Computed values

Rb4HCl3 [Cmmm] (at 2 GPa) was studied in r2SCAN meta-GGA (remark: without LO-TO splitting), where its top zone-centre optical mode equals 558 1/cm. GaSb3Se3Te3 [Pm] was studied in r2SCAN+rVV10+SOC, where its atomic volume equals 28.8 Å3/atom. Hf3TaO [Pm-3m] (+4.5% uniaxial strain along [110]) was studied in DFT-LDA, where its atomic volume equals 16.7 Å3/atom. Within HSE06 hybrid DFT, ZnHgO2 [C2/c] (-4.5% biaxial strain in the (001) plane) is found to have a calculated minimum direct band gap of 2.278 eV. Within DFT (PBEsol), rhombohedral Ag3TaSSe3 [R3m, no. 160] (-1.5% (0001) biaxial strain) is found to have an atomic volume of 27.5 Å3/atom. Cu7Te [Fm-3m] (on the lattice of Pd7Te) was studied in HSE06 hybrid DFT, where its calculated bandgap equals 0.00 eV. Within DFT (PBEsol), NaP3 [R-3m] is found to have a density ρ of 1.581 g cm⁻³, an average distance from each atom to its closest neighbor of 2.234 angstrom, a lattice parameter a of 5.015 angstrom, a unit-cell parameter c of 16.77 angstrom and an average first-shell bond length around the P site of 1.976 angstrom. orthorhombic Zr2TaC3 [Immm, no. 71] was studied in MS-B86bl, where its density of states N(E) averaged over approximately E_F ± 0.2 eV equals 0.236 states/eV per atom. Within DFT (PBEsol), hexagonal Zr3PtAl3Ge2 [P-62m, no. 189] is found to have a C33 of 218.1 GPa, a C44 of 74.28 GPa, a VRH Poisson's ratio of 0.352, a speed of sound (longitudinal, polycrystalline) of 5.119 km s⁻¹, an aggregate shear-wave velocity V_S of 2.447 km s⁻¹ and a Debye temperature derived from elastic moduli of 317.0 K. Within rSCAN, scheelite-type CaMoO4 [I41/a] (+2% biaxial strain in the (110) plane) is found to have a calculated minimum direct band gap of 3.742 eV. Measurements on unstrained CaMoO4 (tetragonal scheelite, I41/a) find a band gap of 4.5 eV (single crystal, optical absorption). Li2InAsS4 [I-42m] was studied in DD-r2SCANH, where its calculated bandgap equals 1.70 eV. lonsdaleite (C) [P63/mmc] was studied in r2SCAN-L, where its atomic volume equals 5.7 Å3/atom. In experiments on it, the volume is 5.66 Å³/atom (diffraction). Within SevenNet-l3i5 (machine-learned potential), rhombohedral SrRh2Zn [R-3m, no. 166] is found to have an incompressibility of 65 GPa. Within DFT-LDA, tetragonal Zn2ScSn [P4/mmm, no. 123] is found to have an atomic volume of 17.2 Å3/atom. tetragonal ordered Mg0.5Cd0.5GeP2 [I-4, no. 82] was studied in r2SCAN meta-GGA (remark: without LO-TO splitting), where its top zone-centre optical mode equals 384 1/cm. LaZnGa2 [P4/mmm] was studied in HSE06 hybrid DFT, where its calculated bandgap equals 0.00 eV. Within PET-OMat-S (machine-learned potential), L12 AuPd3 [Pm-3m] is found to have an atomic volume of 15.9 Å3/atom. Within DFT (PBEsol), monoclinic AuIn [P2_1/m, no. 11] is found to have a mean In-site bond distance (CN = 6) of 2.888 angstrom. Within DD-RSH-CAM, trigonal Na2SnF6 [P-31m, no. 162] is found to have a calculated minimum direct band gap of 12.82 eV. tetragonal Ga4BAs5 [I-4m2, no. 119] ([100] axis strained uniaxially by -1%) was studied in GFN1-xTB (tight binding), where its atomic volume equals 21.5 Å3/atom. Within AM05, BeCu2 [I4/mmm] (remark: doubtful) is found to have a Fermi velocity averaged over the Fermi surface of 9.840 10⁵ m/s. Cs2SrPb2Se4 [C2/m] (-0.5% biaxial strain in the (001) plane) was studied in DFT-LDA, where its E_strain equals 0.257 meV/atom and its average in-plane stress (σ_xx + σ_yy)/2 (tensile > 0) equals -0.256 GPa. Within MS-PBEl, TiIrRuAl6 [P4mm] is found to have a formation energy from the elements of -0.41 eV/atom. trigonal LaGeTaO6 [P-31c, no. 163] was studied in DFT (PBEsol) (remark: without LO-TO splitting), where its top zone-centre optical mode equals 742 1/cm. Within rVV10, monoclinic Li2CS3 [P2_1/m, no. 11] is found to have an atomic volume of 19.6 Å3/atom. rhombohedral RuNi [R-3m, no. 166] was studied in PBEsol+DMFT, where its largest local d moment surviving at long times in the paramagnet equals 0.177 μ_B, its highest instantaneous on-site magnetic moment of the d electrons equals 1.586 μ_B and its quasiparticle mass enhancement equals 1.431. Within MS2, orthorhombic ordered Sb1.5P1.5AsAl [Imm2, no. 44] is found to have a density of states N(E) averaged over approximately E_F ± 0.2 eV of 0.279 states/eV per atom. Within MN15-L, monoclinic Pb2HgSn3Se6 [C2/m, no. 12] (remark: doubtful: the gap is so narrow that the bands may be inverted) is found to have a directionally averaged hole effective mass (harmonic mean) of 0.373 mₑ. Within DFT (PBEsol), tetragonal Mg3BN3 [P4/mmm, no. 123] is found to have an atomic volume of 10.7 Å3/atom. As measured, Mg3BN3 (P63/mmc) has a volume of 12.46 Å³/atom (diffraction). Within SevenNet-l3i5 (machine-learned potential), HfPdCuIn [F-43m] (remark: without LO-TO splitting) is found to have a top zone-centre optical mode of 159 1/cm. Within MEAM (force field), AlN [P42/mnm] (remark: doubtful: it relaxed to a cell whose proportions differ from the given one's by over 8%) is found to have an atomic volume of 10.8 Å3/atom. Measurements on AlN (P63mc) find a volume of 10.43 Å³/atom (diffraction). rhombohedral ordered In0.5Ga0.25Al0.25As [R3m, no. 160] was studied in SevenNet-l3i5 (machine-learned potential), where its formation energy from the elements equals -0.31 eV/atom.